1. W3GeSi5 (space group Cm): DFT-PBEsol V/N 14 Å3/atom
2. Hf4TaC5 (space group R-3m): SCAN computed energy band gap 0.0 eV
3. Li4TaCo3O8 (space group R-3m): hybrid DFT (HSE06) maximum local spin moment 2.833 μB
4. Ru3Co3Ni (space group R3m), -1.5% [0001] uniaxial strain: DFT-PBEsol magnetic moment per atom 0.6 μ_B/atom
5. InNiO3 (space group P63/mmc): DFT (r2SCAN) (remark: doubtful: it includes the strain energy of another functional's geometry) ΔEf -1.4 eV/atom
6. Cs2RbYF6 (space group Fm-3m): SevenNet-0 (machine-learned potential) V/N 24 Å3/atom [expt.: volume = 22.29 Å³/atom (diffraction)]
7. KBe2BO3H2 (space group R32), in the KBe2BO3F2 lattice: DFT-PBE computed energy band gap 4.8 eV
8. Bi-V: DFT (LDA) V/N 30 Å3/atom [expt.: Bi (R-3m): volume = 35.39 Å³/atom (diffraction)]
9. LiAuTe (space group Fddd): DFT-PBE V/N 27 Å3/atom
10. ZnSnO3 (space group R3c), +2% biaxial strain in the (0001) plane: rigid-ion Morse (force field) elastic strain energy 8.898 meV per atom, avg. in-plane stress (+ = tension) 6.314 GPa
11. GaAlO3 (space group R3): PBE0@PBE computed minimum direct energy gap 6.505 eV [expt.: GaAlO3 (alloy, R-3c): band gap = 6.45 eV (film, XPS energy-loss onset)]
12. TaNbO5 (space group I4mm): PW91 V/N 19 Å3/atom
13. MnFeNi2 (space group Cmmm), biaxially strained by +1.2% in the (100) plane: MEAM (force field) elastic strain energy 3.157 meV per atom, avg. in-plane stress (+ = tension) 3.588 GPa
14. HfWO5 (space group Pm): DFT-PBE ΔEf -2.6 eV/atom
15. W2MoN3 (space group R32), ordered, space group R32, 42% unlike pairs: DFT (LDA) V/N 10 Å3/atom
16. farringtonite Mg3P2O8 (space group P21/c): SevenNet-0 (machine-learned potential) ΔEf -2.7 eV/atom [expt.: formation enthalpy = -3780 kJ/mol, or -3.014 eV/atom (powder, 298 K, tabulated thermochemical value)]
17. Pb2SnI6 (space group P-3m1), biaxially strained by +3% in the (0001) plane, cell otherwise fixed: rVV10 (remark: without LO-TO splitting) highest phonon wavenumber at q = 0 (without LO–TO splitting) 126 cm^-1
18. SrBi (space group Cmcm), under 6 GPa: revPBE electronic DOS in a window of about ±0.2 eV centered on the Fermi energy 0.605 states/eV per atom, average vF 4.773 10⁵ m/s
19. MnZnPd2 (space group Pmmm), in the MnCoPd2 lattice: DFT-PBE magnetic moment per atom 1.1 μ_B/atom
20. tetragonal MoO2, ε = -3% along [110], all other strain components zero: DFT-PBE computed energy band gap 0.0 eV
21. rock-salt CdS (space group Fm-3m): DFT-PBEsol bulk modulus K 84 GPa [expt.: CdS (hexagonal, P63mc): bulk modulus = 59 GPa (293 K, polycrystal average from single-crystal data)]
22. Mg2Cd2ZnHgTe6 (space group P1): r²SCAN+D4 computed energy band gap 1.4 eV
23. Cs3Cl2Br (space group Immm), -2.4% uniaxial strain along [100]: PET-MAD-S 1.6 (machine-learned potential) V/N 44 Å3/atom
24. YH3O3 (space group P63): DFT-PBEsol (remark: without LO-TO splitting) highest phonon wavenumber at q = 0 (without LO–TO splitting) 3600 cm^-1
25. In4GaAlN6 (space group P3m1): DFT-PBEsol a 3.400 Å, cell parameter along the c axis 16.70 Å, density 6.358 g/cc, average nearest-neighbour interatomic distance 2.031 Å
26. Li3Hg (space group Fm-3m), biaxially strained by +1.6% in the (110) plane: MACE-MPA-0 (machine-learned potential) elastic strain energy 1.434 meV per atom, avg. in-plane stress (+ = tension) 0.789 GPa
27. ordered W0.5Mo0.5O3 (space group P4/mmm): LAK computed energy band gap 0.3 eV
28. chalcopyrite MgSiP2, +0.8% [001] uniaxial strain: DFT-PBEsol (remark: doubtful) εs 11
29. Nb2RuNiSi2 (space group R-3m): MACE-MPA-0 (machine-learned potential) bulk modulus K 131 GPa
30. Cd (space group I4/mmm): revPBE electronic DOS in a window of about ±0.2 eV centered on the Fermi energy 0.311 states/eV per atom, average vF 14.03 10⁵ m/s, C11 42.25 GPa, C12 53.00 GPa, C13 34.65 GPa, C33 98.15 GPa
31. Li2ZnO2 (space group P21/c): PW91 (remark: doubtful: it includes the strain energy of another functional's geometry) ΔEf -1.6 eV/atom
32. NbSeI2, freestanding sheet, +2.4% in-plane biaxial strain: DFT-PBEsol elastic strain energy 8.143 meV per atom, average in-plane stress σ2D (+ tensile, − compressive) 1.145 N/m